Crystal & Space group & Case & Theory & Calculated Eg [eV] & measured \\
\hline
H₄SnP₂F₂ & C2/m & - & DD-PBE0 & 2.81 & - \\
SnPbSi2S6 & P312 & - & HSE06 & 1.13 & - \\
AlN & F4̄3m & shear strain of +2.25% between the [110] and [001] directions & evGW@r2SCAN & 5.48 & unstrained AlN (zinc blende, F-43m): band gap 5.34 eV (indirect) \\
RbSnInBr₄Cl₂ & C2 & (001)-plane biaxial strain: -2.4% & r2SCANh & 3.03 & - \\
W₄Se₅STe₂ & P1 & - & HSE06+D3(BJ) & 1.15 & - \\
LaSeCl & Pmmn & - & LDA & 2.28 & - \\
Ca₃AtI₅ & R3 & - & r2SCAN+rVV10 & 3.98 & - \\
LiO & P6̄m2 & at 12 GPa & r²SCAN & 2.25 & LiO (P63/mmc) at ambient pressure: optical gap 3.0 eV (powder, 295 K, UV/Vis diffuse reflectance) \\
CdMg₂O₃ & P3m1 & - & HSE06 & 2.48 & - \\
CoRu₃ & C2/m & - & PBEsol & 0.00 & - \\
TiZn₂ & P6̄2m & - & SCAN+rVV10 & 0.00 & - \\
SrMg₂N₂ & P3̄m1 & -1.5% uniaxial deformation along [11̄00] & HSE06 & 2.86 & - \\
In₂Al₄P₅As & P3m1 & - & mTASK & 2.36 & - \\
Nb & Fd3̄m & - & r²SCAN & 0.00 & Nb (Im-3m): band gap 0 eV (a metal, no gap) \\
RhCo₄ & R3̄m & - & HSE06 & 0.00 & - \\
Si & C2/m & -1% uniaxial deformation along [100] & SCC-DFTB (tight binding) & 1.18 & unstrained Si (diamond cubic, Fd-3m): band gap 1.1 eV \\